Simulation summary

When Na2Se (Fm-3m) is measured, the volume is 26.31 Å³/atom (diffraction). Within PBEsol, antifluorite Na2Se is found to have an atomic volume of 26.0 Å³/atom. Within PET-OMAD-S (machine-learned potential), ordered InP0.75Sb0.25 (space group I-42m) is found to have an atomic volume of 27.4 Å³/atom. Within rev-vdW-DF2, AlCu2Ag (space group P-6m2) is found to have an atomic volume of 16.5 Å³/atom. Within PET-OMAD-S (machine-learned potential), ScInN2 (space group P-4m2) (-2% biaxial strain in the (001) plane) is found to have an atomic volume of 14.6 Å³/atom. In experiments on ZnTe (F-43m), the volume is 28.22 Å³/atom (diffraction). Within PBEsol, zinc blende ZnTe is found to have an atomic volume of 27.9 Å³/atom. In the lab, unstrained RbYS2 (R-3m) shows a volume of 26.95 Å³/atom (302 K, diffraction). Within PET-OMat-S (machine-learned potential), RbYS2 (space group R-3m) (-3% biaxial strain in the (0001) plane) is found to have an atomic volume of 26.5 Å³/atom. In the lab, LaH2 (Fm-3m) shows a volume of 15.09 Å³/atom (diffraction). Within LDA, cubic LaH2 is found to have an atomic volume of 14.3 Å³/atom. In experiments on AuLuGe (P63mc) at ambient pressure, the volume is 19.68 Å³/atom (diffraction). AuLuGe (space group P63mc) (at 12 GPa) was studied in RPBE, where its atomic volume equals 19.0 Å³/atom. As measured, K2S (Fm-3m) has a volume of 33.65 Å³/atom (diffraction). K2S (space group Fm-3m) was studied in PBEsol, where its atomic volume equals 33.0 Å³/atom. Within r²SCAN, AlAgTi2 (space group P3m1) is found to have an atomic volume of 16.8 Å³/atom. Experiment gives YKS2 (R-3m) a volume of 25.54 Å³/atom (293 K, diffraction). Within PBEsol, YKS2 (space group R-3m) is found to have an atomic volume of 25.0 Å³/atom. In experiments on unstrained BAs (F-43m), the volume is 13.63 Å³/atom (diffraction). cubic BAs (space group F-43m) (+1.6% uniaxial strain along [001]) was studied in GFN1-xTB (tight binding), where its atomic volume equals 13.2 Å³/atom. In experiments on unstrained ZrO2 (P42/nmc), the volume is 11.16 Å³/atom (diffraction). Within PET-OMat-S (machine-learned potential), tetragonal ZrO2 (+3% biaxial strain in the (001) plane) is found to have an atomic volume of 12.1 Å³/atom. Experimentally, RbI (Fm-3m) has a volume of 49.47 Å³/atom (diffraction). Within PET-OMAD-S (machine-learned potential), rock-salt RbI (space group Fm-3m) is found to have an atomic volume of 48.5 Å³/atom. Within r²SCAN+rVV10, Na8S3O (space group Pm-3m) is found to have an atomic volume of 20.2 Å³/atom. LiNaS (space group F-43m) was studied in PET-OMAD-S (machine-learned potential), where its atomic volume equals 19.4 Å³/atom. perovskite MgCNi3 (+2% biaxial strain in the (001) plane) was studied in PBE, where its atomic volume equals 11.5 Å³/atom. Measurements on unstrained Al2LaGe2 (P-3m1) find a volume of 22.43 Å³/atom (diffraction). Within MACE-MPA-0 (machine-learned potential), Al2LaGe2 (space group P-3m1) (-1% uniaxial strain along [0001]) is found to have an atomic volume of 22.6 Å³/atom. In the lab, SnSb (Fm-3m) shows a volume of 28.79 Å³/atom (diffraction). Within LDA, rock salt SnSb (space group Fm-3m) is found to have an atomic volume of 27.6 Å³/atom. Within PBEsol, Ga4SbP3 (space group P-43m) is found to have an atomic volume of 22.0 Å³/atom. As measured, AlLaO3 (R-3c) at ambient pressure has a volume of 11.05 Å³/atom (diffraction). rhombohedral perovskite AlLaO3 (at 6 GPa) was studied in PBEsol, where its atomic volume equals 10.5 Å³/atom. Within r²SCAN, Ni2LuGe2 (space group I4/mmm) is found to have an atomic volume of 15.4 Å³/atom. In experiments on MgO (Fm-3m), the volume is 9.33 Å³/atom (298 K, diffraction). Within rigid-ion Morse (force field), wurtzite MgO is found to have an atomic volume of 12.1 Å³/atom. When unstrained NiSb (P63/mmc) is measured, the volume is 17.28 Å³/atom (diffraction). hexagonal NiSb (-1.5% uniaxial strain along [0001]) was studied in SevenNet-l3i5 (machine-learned potential), where its atomic volume equals 17.4 Å³/atom. CuAu-ordered GaP0.5As0.5 (space group P-4m2) was studied in PBE+D3 (remark: doubtful), where its atomic volume equals 21.6 Å³/atom. NbSe (space group Pm-3m) was studied in PBEsol, where its atomic volume equals 20.7 Å³/atom. As measured, NaNCO (R3m) at ambient pressure has a volume of 13.93 Å³/atom (diffraction). Within r²SCAN, NaNCO (space group R3m) (at 7.5 GPa) is found to have an atomic volume of 11.6 Å³/atom. Experimentally, Al2Pt (Fm-3m) has a volume of 17.20 Å³/atom (diffraction). Within MACE-MPA-0 (machine-learned potential), Al2Pt (space group P-3m1) is found to have an atomic volume of 15.9 Å³/atom. PbSn3Se4 (space group Pm-3m) was studied in PET-OMAD-S (machine-learned potential), where its atomic volume equals 26.9 Å³/atom. Measurements on unstrained TiC (Fm-3m) find a volume of 10.13 Å³/atom (diffraction). rock salt TiC (+1.6% biaxial strain in the (110) plane) was studied in MEAM (force field), where its atomic volume equals 11.0 Å³/atom. TiWHfC (space group P-6m2) was studied in PET-OMAD-S (machine-learned potential), where its atomic volume equals 14.8 Å³/atom. ordered MgS0.5Te0.5 (space group P-4m2) was studied in PBEsol, where its atomic volume equals 27.4 Å³/atom.